Simulation summary

Crystal	Symmetry	Case	Functional	Remark	Result	observed
Al4PAsSb2	R3m	-	PET-MAD-S 1.6 (machine-learned potential)	-	formation energy -0.40 eV/atom	-
delafossite AgInO<sub>2</sub>	-	-	r2SCAN	doubtful	lattice thermal conductivity across the c axis at 300 K 19.05 W/(m K); lattice thermal conductivity along the c axis at 300 K 26.57 W/(m K)	-
Al<sub>2</sub>As<sub>3</sub>Ga<sub>4</sub>Sb<sub>3</sub>	P3m1	-	PET-OMat-S+D3(BJ) (machine-learned potential)	without LO-TO splitting	highest zone-center phonon 331 cm-1	-
HfTiAu2	P4mm	-0.75% biaxial strain in the (001) plane	PET-MAD-S 1.6 (machine-learned potential)	without LO-TO splitting	highest zone-center phonon 243 cm-1	-
CoNiGe4	R-3m	at 2.5 GPa	PBEsol	-	lowest optical phonon at the zone centre (negative if imaginary) 77.72 cm⁻¹	-
CaMnO<sub>6</sub>Si<sub>2</sub>	R-3	-	PBEsol+U	-	magnetic moment 0.50 μB/atom	-
SrZnInSi2	Imm2	-	PBEsol	-	resistivity at 300 K 23.2 μΩ cm	-
L10 FePt	-	at 12 GPa	HSE06	-	density of states within about 0.2 eV of the Fermi level 0.395 states/eV per atom; spin polarisation near the Fermi level -47.20 %; largest spin moment on one atom 3.445 μB	FePt (P4/mmm): ordered moment = 2.8 μB (for Fe, by neutron diffraction, on a bulk sample)
AgTa<sub>2</sub>	P4/nmm	-	PBEsol	-	bulk modulus 187 GPa	-
B8 AlAs	-	+1% uniaxial strain along [0001]	GFN1-xTB (tight binding)	doubtful: it relaxed to a cell whose proportions differ from the given one's by over 8%	energy relative to the unstrained cell 0.881 meV/atom; uniaxial stress, positive in tension 1.276 GPa	-
CaFeO<sub>4</sub>	I4<sub>1</sub>/a	-	PBEsol	-	volume 12.1 Å³/atom	-
Cs2CoS2F	P-3m1	+2.25% uniaxial strain along [0001]	SOGGA11	-	volume 25.4 Å³/atom	-
CsGaGeBrCl5	P1	-	PBEsol	-	elastic Debye temperature 135.4 K	-
MoSnO4	P213	-	PBEsol	-	lowest optical phonon at the zone centre (negative if imaginary) 48.32 cm⁻¹; mean electronic relative permittivity 4.745; long-wavelength refractive index (mean over directions) 2.178; birefringence (extraordinary less ordinary index) 0.000	-
Co<sub>2</sub>GeZn<sub>2</sub>	P-3m1	-	r2SCAN	-	volume 13.3 Å³/atom	-
RuCuZn2	Fm-3m	-	HSE06	-	lowest optical phonon at the zone centre (negative if imaginary) 164.4 cm⁻¹	-
AlCaGaS<sub>2</sub>Se<sub>2</sub>	P2<sub>1</sub>	+1.6% biaxial strain in the (010) plane, other dimensions held	PBEsol	-	lowest optical phonon at the zone centre (negative if imaginary) 21.67 cm⁻¹	-
F<sub>6</sub>Ga<sub>2</sub>Pd	Fm-3m	-	PBEsol	-	electron effective mass 1.37 m_e	-
Ge<sub>4</sub>TaV	C2/m	-	PBEsol	-	bulk modulus 155 GPa	-
Cd4SeTe3	P4/mmm	-	HSE06	-	lowest optical phonon at the zone centre (negative if imaginary) -45.31 cm⁻¹	-
O<sub>4</sub>Ra<sub>3</sub>Sr	Cmmm	-	r2SCAN	-	electron effective mass 0.51 m_e	-
CdPbSe<sub>4</sub>Sn<sub>2</sub>	Pmmm	-	HSE06	doubtful: it includes the strain energy of another functional's geometry	formation energy -0.49 eV/atom	-
MgRhZr	P4/nmm	-	HSE06	-	calculated band gap 0.00 eV	-
ordered Si<sub>2.5</sub>Ge<sub>1.5</sub>C	R3m	-	LDA	-	calculated band gap 0.00 eV	-
Cu<sub>2</sub>HgSe<sub>2</sub>SiTe<sub>2</sub>	C2	-	HSE06	-	formation energy -0.32 eV/atom	-
In2Al4AsP3Sb2	C2	-	LDA	-	volume 24.5 Å³/atom	-
SeTl<sub>2</sub>	P-3m1	on the lattice of In2Se	HSE03	-	density of states within about 0.2 eV of the Fermi level 0.134 states/eV per atom	-
CaGa<sub>2</sub>O<sub>4</sub>	P2<sub>1</sub>/m	-	LMBJ	doubtful	hole mass (harmonic mean over directions) 2.250 m_e	-
MgN<sub>2</sub>Zr	R-3m	+2% biaxial strain in the (0001) plane	PBEsol	-	calculated band gap 1.07 eV	-
BaO	P6<sub>3</sub>mc	-	r2SCAN	without LO-TO splitting	highest zone-center phonon 374 cm-1	BaO (Fm-3m): highest zone-centre phonon = 146 cm⁻¹ (infrared TO mode)
MgPb2I6	C2/m	-1.5% uniaxial strain along [010]	optB88-vdW	-	volume 41.0 Å³/atom	-
SrAcGaO4	I4mm	-	PBEsol	-	volume 13.7 Å³/atom	-